DFT results

- CdHgS2 (space group P3m1), +1% uniaxial strain along [0001]: Stillinger-Weber (force field) mean atomic volume 25.1 Å³/atom
- ordered Cd$_{0.2}$Zn$_{0.8}$O (space group Cm), (001) biaxial strain, ε = +1.6%: MACE-MPA-0 (machine-learned potential) mean atomic volume 13.3 Å³/atom
- O$_{6}$SnSr$_{2}$Ti (space group P4/mmm), at 4 GPa: PET-MAD-S 1.6+D3(BJ) (machine-learned potential) mean atomic volume 12.3 Å³/atom
- Co$_{3}$NiSi$_{8}$ (space group R$\bar{3}$m), (10$\bar{1}$0) biaxial strain, ε = -1%: DFT-PBE mean atomic volume 12.8 Å³/atom
- ordered Si$_{0.1}$Ge$_{0.9}$ (space group Imm2): DFT (LDA) mean atomic volume 22.3 Å³/atom
- TaNbO5 (space group Pm), at 8 GPa: DFT (LDA) mean atomic volume 11.9 Å³/atom
- nickeline (nickel monoarsenide): PET-OMAD-S (machine-learned potential) mean atomic volume 14.0 Å³/atom [measured: volume 14.07 Å³/atom (diffraction)]
- CuMnO$_{2}$ (space group P$\bar{1}$), uniaxial strain ε = +3% along [001]: DFT-PBE mean atomic volume 11.9 Å³/atom [measured: unstrained CuMnO2 (C2/m): volume 11.38 Å³/atom (diffraction)]
- MgO$_{2}$Sn (space group P4mm): DFT (LDA) mean atomic volume 16.9 Å³/atom
- ordered W$_{0.5}$Mo$_{0.5}$O$_{3}$ (space group Cmm2): DFT-PBE mean atomic volume 14.4 Å³/atom
- In3AuSn (space group Cm): PET-MAD-S 1.6 (machine-learned potential) mean atomic volume 24.6 Å³/atom
- Ti4ZnGeC2 (space group P-6m2): DFT-PBE mean atomic volume 13.7 Å³/atom
- PtPdNiSi (space group Pmc21): DFT-PBEsol mean atomic volume 13.5 Å³/atom
- AgFeOS (space group R3m): DFT-PBE mean atomic volume 13.5 Å³/atom
- Cs2HgBiF6 (space group Fm-3m), at 3 GPa: DFT-PBEsol mean atomic volume 20.5 Å³/atom
- BN (space group P-6m2), -0.8% biaxial strain in the (0001) plane: r2SCAN+rVV10 mean atomic volume 8.6 Å³/atom [measured: unstrained BN (F-43m): volume 5.91 Å³/atom (diffraction)]
- Fe$_{2}$NiPt (space group Cmmm): DFT (LDA) mean atomic volume 11.8 Å³/atom
- BFeV (space group P$\bar{6}$2m): DFT-PBEsol mean atomic volume 9.2 Å³/atom
- Ge$_{5}$Si (space group I$\bar{4}$m2): DFT-r2SCAN mean atomic volume 22.3 Å³/atom
- ordered Cd$_{0.5}$Zn$_{0.5}$Te (space group P3m1), (0001) biaxial strain, ε = -0.5%: bond-order (force field) mean atomic volume 30.5 Å³/atom
- AlN$_{3}$ScY (space group P2/c), at 15 GPa: DFT-PBEsol mean atomic volume 10.6 Å³/atom
- γ-NOTa: DFT-r2SCAN mean atomic volume 13.5 Å³/atom [measured: volume 13.51 Å³/atom (diffraction)]
- Au$_{2}$Na (space group Fd$\bar{3}$m), (001) biaxial strain, ε = -1%: DFT-r2SCAN mean atomic volume 20.0 Å³/atom [measured: unstrained Au2Na (Fd-3m): volume 20.16 Å³/atom (diffraction)]
- Ga2Al3As4Sb (space group R3m): PET-OMat-S+D3(BJ) (machine-learned potential) mean atomic volume 24.1 Å³/atom
- B2 WMo (space group Pm-3m): SevenNet-0 (machine-learned potential) mean atomic volume 16.1 Å³/atom
- Ge$_{2}$Si$_{3}$Sn (space group P3m1): CHGNet 0.3.0 (machine-learned potential) mean atomic volume 23.6 Å³/atom
- Li2HfWO6 (space group C2), -1.6% uniaxial strain along [001]: DFT-PBE mean atomic volume 12.4 Å³/atom
- cubic perovskite strontium tin oxide, uniaxial strain ε = +2% along [001]: rev-vdW-DF2 mean atomic volume 14.2 Å³/atom [measured: unstrained SrSnO3 (Pnma): volume 13.07 Å³/atom (diffraction)]
- CGe$_{2}$Si$_{3}$ (space group P3m1), (10$\bar{1}$0) biaxial strain, ε = -1.5%: PET-OMAD-S (machine-learned potential) mean atomic volume 16.9 Å³/atom
- GeLi$_{2}$MoO$_{6}$ (space group R$\bar{3}$): WC mean atomic volume 9.5 Å³/atom
- KSbSe2 (space group P2/c): PET-OMat-S (machine-learned potential) mean atomic volume 34.7 Å³/atom [measured: KSbSe2 (P-1): volume 30.48 Å³/atom (diffraction)]
- ordered Sn$_{0.75}$Ge$_{0.25}$O$_{2}$ (space group I$\bar{4}$2m): rigid-ion Morse (force field) mean atomic volume 11.2 Å³/atom